Simulation summary

Calculations on Al2O6W (No. 136) with r2SCAN+U yield a formation energy of -2.86 eV per atom.
With r2SCAN, we obtain for LaO4Ta (No. 29) a formation energy of -3.51 eV per atom.
With r2SCAN, we obtain for O6TeTl2 (No. 150) an electronic permittivity by r2SCAN of 5.97.
With Boltzmann equation in PET-MAD, on a structure that the potential relaxed and DFT didn't, we obtain for Sn3As3P (I-43m) (temperature: 300) a mean width of the phonons, as a share of their frequency, at 300 K by the Boltzmann equation in a learned potential of 0.55 %, a share of the heat-carrying phonons' scattering that is by four-phonon collisions at 300 K by the Boltzmann equation in a learned potential of 11.8 % and a free path beyond which half of the heat is carried at 300 K by the Boltzmann equation in a learned potential of 168.3 nm.
With PBEsol with the coupling to phonons, we obtain for B2Nb3Ti2 (No. 59) a Sommerfeld coefficient γ of 26.26 mJ/(mol K²).
With r2SCAN+rVV10, we obtain for a (100)-oriented surface of NbSe3Tl (No. 36) (remark: perhaps lowered by a distortion) a surface energy of 0.27 J/m².
Calculations on K2Se5 (Cmcm) with an independent-particle absorption spectrum (r2SCAN+rVV10, shifted to HSE06's gap) (remark: 0.41 eV above the gap) yield a photon energy at which absorption reaches 1 per μm of 1.56 eV.
Calculations on SrCa3BiTe3 (Pm-3m) with linear response in r2SCAN yield an electron-phonon coupling λ of 0.35.
Experimentally, O3W (P-1) has a volume of 13.19 Å³/atom (diffraction). With r2SCANh, we obtain for triclinic O3W a volume of 13.3 Å³ per atom.
Calculations on BBeCCaN (No. 127) with r2SCAN yield a formation energy of -0.84 eV per atom.
With r2SCAN, we obtain for Li3B4C4 (P2/m) a shear modulus of 85 GPa and a Young's modulus of 211 GPa.
With r2SCAN+rVV10, we obtain for a (010)-oriented surface of Au4Ga2Na (No. 14) a surface energy of 0.88 J/m².
Calculations on Ni2PdSn4 (No. 166) with r2SCAN yield a density of 8.69 g/cm³, an energy above competing phases of 2 meV/atom, a cohesive energy of 4.04 eV/atom and a states at Fermi level of 0.31 per eV per atom.
With r2SCAN, we obtain for Cs2SrO2 (Pbcn) a magnetic moment of 0.00 μB per atom.
Calculations on the (1-31) surface of MgZr7O15 (P-1) with r2SCAN yield a surface energy of 1.06 J/m².
Calculations on ScNb3O6 (P6322) with r2SCAN yield a bulk modulus of 173 GPa.
With Boltzmann equation in PET-MAD, on a structure that the potential relaxed and DFT didn't, we obtain for MgMo3O8Os (No. 186) (temperature: 300) a share of the lattice thermal conductivity that is tunnelling between modes at 300 K by the Boltzmann equation in a learned potential of 3.41 %, a share of the heat-carrying phonons' scattering that is by four-phonon collisions at 300 K by the Boltzmann equation in a learned potential of 2.5 %, a free path beyond which half of the heat is carried at 300 K by the Boltzmann equation in a learned potential of 50.0 nm, a lattice thermal conductivity along a at 300 K by the Boltzmann equation in a learned potential of 10.03 W/(m K), a lattice thermal conductivity along b at 300 K by the Boltzmann equation in a learned potential of 10.03 W/(m K) and a lattice thermal conductivity along c at 300 K by the Boltzmann equation in a learned potential of 4.41 W/(m K).
Calculations on Cs2NaSb3Sn3 (No. 156) (temperature: 300) with r2SCAN+rVV10 yield a lattice thermal conductivity in its best direction at 300 K by the Boltzmann equation in r2SCAN of 1.29 W/(m K), a mean lattice thermal conductivity with one isotope of each element at 300 K by the Boltzmann equation in r2SCAN of 1.08 W/(m K), a share of the heat-carrying phonons' scattering that is by four-phonon collisions at 300 K by the Boltzmann equation in r2SCAN of 14.5 %, a free path beyond which half of the heat is carried at 300 K by the Boltzmann equation in r2SCAN of 11.6 nm, a lattice thermal conductivity along a at 300 K by the Boltzmann equation in r2SCAN of 1.29 W/(m K) and a lattice thermal conductivity along b at 300 K by the Boltzmann equation in r2SCAN of 1.29 W/(m K).
With linear response in PBEsol, we obtain for B5CMg3 (No. 187) an electron-phonon coupling λ of 0.45.
With AMSET without the carriers' screening of phonons (r2SCAN's bands fitted to HSE06's, with spin-orbit coupling), we obtain for HgAsP (C2221) (temperature: 600, bands: hse06, carriers: holes, doping: 19) a mobility of holes at 600 K by AMSET of 57 cm²/(V s), a mobility of holes at 600 K by AMSET along the second-best axis of 63 cm²/(V s), a share of polar phonons in the pure crystal's scattering of holes at 600 K of 96 %, a rate at which polar phonons scatter holes in the pure crystal at 600 K of 59.6 per ps, a mobility with 10¹⁹ holes per cm³ at 600 K by AMSET of 45 cm²/(V s) and a conductivity with 10¹⁹ holes per cm³ at 600 K by AMSET of 72 S/cm.
Calculations on BTa4Te4 (No. 55) with rev-vdW-DF2 yield a formation energy of -0.42 eV per atom.
With strained cells' stresses (r2SCAN), we obtain for Au2CuSe4Ta (No. 111) (temperature: 600, bands: hse06, carriers: electrons, doping: 19) a longitudinal modulus, as AMSET was given it of 59 GPa.
When Fe4O5 (Cmcm) is measured, the volume is 9.94 Å³/atom (diffraction). Calculations on Fe4O5 (No. 4) with r2SCAN+U yield a volume of 10.1 Å³ per atom.
With r2SCAN+rVV10, we obtain for MgPb4Se5 (No. 87) a volume of 27.4 Å³ per atom.